Compound; Space group; System; Method; Remark; Conduction band minimum below the vacuum level [eV]; observed
α-GeSe; Pnma; sheet, 3 layers; PBE+rVV10L; -; 3.65; GeSe (Pnma): electron affinity = 4.27 eV (ionisation energy less the band gap)
LiNO2; Imm2; (110)-oriented surface, film 13.9 angstroms in thickness; revTPSS; -; 3.99; -
B3 AlP; -; (110)-oriented surface, film 9.7 angstroms in thickness; PBE; -; 4.61; -
GeSc2SeTe3; Imm2; (100) surface, 8.7 Å film; PBE; -; 4.17; -
zinc-blende Si0.5Ge0.5; F-43m; (110)-oriented surface, H-capped slab of thickness 5.9 Å; PBEsol; -; 3.23; -
θ-Al2O3; -; (001)-oriented surface, film 16.4 angstroms in thickness; PBEsol; -; 3.78; Al2O3 (phase not stated): electron affinity = 1.92 eV
Cs2PtBr6; -; (110)-oriented film, around 8 angstroms thick, outermost bromine swapped out for iodine; HSE06; -; 4.55; -
Sn2BiNbO6; R3; two-dimensional (2D) nanosheet, 2 layers thick; r2SCAN+rVV10; doubtful; 3.24; -
ordered Na0.5Li0.5Cl; P4/mmm; (110)-oriented surface, film 13.4 angstroms in thickness; PBEsol; -; 1.36; -
TiSi3C4; P3m1; (11-20)-oriented surface, film 7.8 angstroms in thickness; HSE06; -; 3.56; -
ordered Hg0.5Zn0.5Se; P3m1; (11-20)-oriented surface, film 6.2 angstroms in thickness; PBEsol; -; 4.22; -
AlBNSb; R3m; (11-20)-oriented surface, film 6.8 angstroms in thickness; PBEsol; -; 4.06; -
SiGe2N4; P2_1/m; (010)-oriented surface, film 6.0 angstroms in thickness; PBE0@PBE; -; 4.10; -
In2NP; R3m; (11-20) surface, 5.7 Å film; LDA; -; 4.77; -
Ca2F3Cl; R3m; (11-20)-oriented surface, film 3.9 angstroms in thickness; WC; -; 0.88; -
InBP2; R3m; (11-20)-oriented surface, film 3.7 angstroms in thickness; PBE; -; 4.19; -
ordered Sn0.5Ge0.5Te; Cm; (010)-oriented surface, film 8.6 angstroms in thickness; PBEsol; -; 4.06; -
ordered Cd0.25Hg0.25Zn0.5S; Cm; (010)-oriented surface, film 3.9 angstroms in thickness; PBEsol; -; 3.77; -
BeZnSTe; R3m; (11-20)-oriented surface, film 3.9 angstroms in thickness; PBE; -; 2.85; -
Mo3Te5Se; -; two-dimensional (2D) nanosheet; PW91; doubtful; 3.60; -
BiSbSe3; R3m; sheet, 1 layer; HSE06; doubtful; 4.87; -
3R delafossite CuYO2; -; (11-20)-oriented surface, film 3.5 angstroms in thickness; PBE; -; 2.43; -
Bi3SbSe3Te3; Pm; sheet, 2 layers; LDA; -; 4.95; -
AlBiO3; R-3; (11-20)-oriented surface, film 5.0 angstroms in thickness; HSE03; -; 2.90; -
vacancy-ordered double perovskite Cs2SnCl6; -; (111)-oriented surface, film 18.6 angstroms in thickness; PBE; -; 4.12; -
GaSBr; Pmmn; sheet, 1 layer; PBE+D3(BJ); -; 4.90; -
ordered Sn0.25Si0.25Ge0.5; P3m1; (11-20)-oriented surface, H-capped slab of thickness 6.2 Å; PBE; -; 3.29; -
RbC2N3; -; (100)-oriented film, around 9 angstroms thick, outermost nitrogen swapped out for arsenic; PBEsol; -; 2.40; -
hexagonal La2O3; -; (0001)-oriented surface, film 6.0 angstroms in thickness; WC; -; 1.33; La2O3 (P-3m1): electron affinity = 1.9 eV
β-Si3N4; -; (0001)-oriented surface, film 5.9 angstroms in thickness; PBEsol+D3; -; 3.96; Si3N4 (amorphous): electron affinity = 2.1 eV
α-PbO; P4/nmm; two-dimensional (2D) nanosheet, 3 layers thick; rev-vdW-DF2; -; 2.71; -
Zn4S3Se; P3m1; (11-20) surface, 9.5 Å film; LDA; -; 3.76; -